[PBEsol] B11 TiAg (space group P4/nmm): atomic volume = 16.6 A^3/atom [experiment: TiAg (P4/mmm): volume = 17.17 Å³/atom (diffraction)]